Simulation summary

| Compound | Symmetry | Method | E_f [eV atom⁻¹] | expt. |
|---|---|---|---|---|
| F₆RhSr | P1̄ | r²SCAN | -2.7 | - |
| MnO₃Ti-I | - | r2SCAN+U | -2.8 | formation enthalpy -1359 kJ/mol, or -2.817 eV/atom (298 K, Kubaschewski's thermochemical tables) |
| CdHg₂Te₃ | Cc | r²SCAN | -0.3 | - |
| As₄CdGa₂Sn | I4̄2m | r2SCAN+rVV10 | -0.3 | - |
| Ga₄LaRh | Pmma | r²SCAN | -0.7 | - |
| PPd₅Tl | P4/mmm | r²SCAN | -0.5 | - |
| BCHf₂ | Cmcm | r²SCAN | -0.9 | - |
| Cd₃Hg₂S₄Se | I4̄m2 | r2SCAN+rVV10 | -0.6 | - |
| AlS₃Y | Pnma | r²SCAN | -1.7 | - |
| N₂SnTi₃ | P6₃/mmc | r²SCAN | -1.4 | - |
| CsLiSe₂Zn | I4̄m2 | r²SCAN | -1.3 | - |
| As₂OS₂ | P1̄ | r2SCAN+rVV10 | -0.5 | - |
| K₂Mo₂O₇ | P1̄ | r²SCAN | -2.2 | - |
| Ba₂LaO₆W | P4/mnc | r²SCAN | -3.0 | - |
| SiTc₂ | Pnma | r²SCAN | -0.3 | - |
| La₂O₆S | C2/c | r2SCAN+rVV10 | -3.0 | - |
| NaGeN | P63mc | r2SCAN+rVV10 | -0.3 | - |
| CdIn₃Li₄ | P4̄m2 | r2SCAN+rVV10 | -0.4 | - |
| HfO₄Zr | P2₁/c | r2SCAN+rVV10 | -3.8 | - |
| AlRe₂Si₃ | P4mm | r²SCAN | -0.4 | - |
| BaSrZrNbO6 | F-43m | r²SCAN | -3.3 | - |
| Hf₄N₄Ti | I4/m | r²SCAN | -1.7 | - |
| Co₃Ta | R3̄m | r²SCAN | -0.1 | - |
| Zr5Ge3 | P63/mcm | r²SCAN | -0.9 | - |